Calculated properties

* ordered TlCl0.5Br0.5 (Amm2, no. 38): GGA-PBEsol energy of formation -0.92 eV/atom
* ordered Ba0.5Sr0.5TiO3 (P4/mmm, no. 123): LDA volume 11.9 Å³/atom
* ordered AlP0.5As0.5 (Pmn2_1, no. 31): GW (G0W0 from PBEsol) theoretical band gap 2.00 eV
* α-Pt2Si, (110) biaxial strain, ε = +3.6%: GGA-PBEsol lowest optical phonon at the zone centre (negative if imaginary) 107.0 cm⁻¹
* HfZr3O8 (Pmm2), +4.5% shear strain between [100] and [010]: GGA-PBEsol mean electron mass 0.77 m_e
* ordered Hf1.5Ti0.5AlC (P-3m1, no. 164), (0001) biaxial strain, ε = +0.75%: r²SCAN lattice constant a 3.239 Å, lattice constant c 28.26 Å, density 8.551 g/cm³, mean distance to the nearest neighbour 2.406 Å, shortest distance from Ti to its first shell of neighbours 2.167 Å, longest distance from Ti to its first shell of neighbours 2.167 Å
* TiVCSi (R3m, no. 160), pressure: 6 GPa: GGA-PBE volume 11.9 Å³/atom
* PbHgS2 (P-4m2): PET-OMat-S (machine-learned potential) energy of formation -0.22 eV/atom
* Cs2NaCoF6 (R-3m, no. 166): SevenNet-l3i5 (machine-learned potential) volume 17.3 Å³/atom
* HfSi2C3 (P3m1, no. 156): LDA theoretical smallest direct gap 0.965 eV
* RuFeTe4 (P2/m): LDA theoretical band gap 0.00 eV
* GaAl2N3 (P3m1, no. 156): GGA-PBEsol theoretical band gap 2.83 eV; vs measured: GaAl2N3 (alloy, P63mc): band gap = 4.87 eV (film, optical transmittance and reflectance)
* MnBiSbTe4, nanosheet: MS2 net moment 0.71 μB/atom
* ScTaO4 (P-1, no. 2), +0.5% strain applied along the [100] axis: GGA-PBEsol lattice constant a 5.000 Å, lattice constant b 5.105 Å, lattice constant c 5.180 Å, density 7.397 g/cm³, mean distance to the nearest neighbour 1.985 Å, shortest distance from Sc to its first shell of neighbours 2.064 Å
* NiSiC (F-43m, no. 216): GGA-PBEsol lattice constant a 5.004 Å, density 5.237 g/cm³, mean distance to the nearest neighbour 2.167 Å
* HfSi3O8 (R3m, no. 160): GGA-PBEsol lattice constant a 5.440 Å, lattice constant c 27.81 Å, density 2.731 g/cm³, mean distance to the nearest neighbour 1.639 Å